Computed values

vdW-DF3-opt1 predicts that In3B2AsSb4 (space group R3m) has a calculated electronic band gap of 0.0 eV.
evGW@r2SCAN predicts that tetragonal As3Be4K (space group P4/mmm) has a calculated electronic band gap of 1.3 eV.
HSE06 hybrid DFT gives tetragonal Ag2Cl3Na (space group I4/mmm) a calculated electronic band gap of 2.9 eV.
HSE06 hybrid DFT predicts that AgCdGaSe3 (space group Cm) has a calculated electronic band gap of 0.8 eV.
rVV10 gives tetragonal AlPd2Y3 (space group P4/mmm) a calculated electronic band gap of 0.0 eV.
MVS gives monoclinic BaO4Sr (space group C2) (at the lattice parameters of SrCaO4) a calculated electronic band gap of 3.2 eV.
r2SCAN meta-GGA gives trigonal Al5BN6 (space group P31m) a calculated electronic band gap of 5.3 eV.
HSEsol gives orthorhombic Ag2Ba2O3S (space group Fmmm) a calculated electronic band gap of 0.0 eV.
DD-PBE0 predicts that tetragonal P3Rb (space group I4/mcm) has a calculated electronic band gap of 2.5 eV.
evGW0@r2SCAN predicts that AgLi2LaP2 (space group P-3m1) has a calculated electronic band gap of 0.7 eV.
PBEsol+D3 gives trigonal Cl6KMgSb (space group P312) a calculated electronic band gap of 3.3 eV.
DFT (PBEsol) gives monoclinic Ca2S2SeSn (space group C2) a calculated electronic band gap of 1.3 eV.
HSE06 hybrid DFT gives tetragonal Cs2I2Na2O (space group I4/mmm) a calculated electronic band gap of 2.8 eV.
r2SCAN meta-GGA gives Ga4AlN4As (space group I-4m2) (at 20 GPa) a calculated electronic band gap of 0.0 eV.
HSE12s predicts that MgZrZn (space group P4/nmm) (+3.6% biaxial strain in the (001) plane) has a calculated electronic band gap of 0.0 eV.
SCAN+rVV10 predicts that YOsH6 (space group R-3m) has a calculated electronic band gap of 0.0 eV.
r2SCAN meta-GGA predicts that YHf2B6 (space group P6/mmm) (on the lattice of ScHf2B6) has a calculated electronic band gap of 0.0 eV.
LDA+SOC predicts that tetragonal Co2GeSi2W (space group P4mm) has a calculated electronic band gap of 0.0 eV.
vdW-DF3-opt1 gives trigonal CNSi2Ta4 (space group P-3m1) a calculated electronic band gap of 0.0 eV.
HSE06 hybrid DFT predicts that rhombohedral Cd3MgSeTe3 (space group R3m) has a calculated electronic band gap of 1.6 eV.
DFT-LDA gives monoclinic BGa2InPSb3 (space group Cm) (at the lattice parameters of InGa2BAs3P) a calculated electronic band gap of 0.0 eV.
DFT (PBEsol) predicts that tetragonal Ga3La2Sc (space group P4/mmm) has a calculated electronic band gap of 0.0 eV.
Experimentally, unstrained InS (Pnnm) has a band gap of 1.9 eV (single crystal, 300 K, optical measurements). r2SCAN meta-GGA predicts that InS (space group Pnnm) (+0.5% biaxial strain in the (001) plane) has a calculated electronic band gap of 1.8 eV.
SG4 predicts that monoclinic BiPbSbZn (space group Cc) has a calculated electronic band gap of 0.0 eV.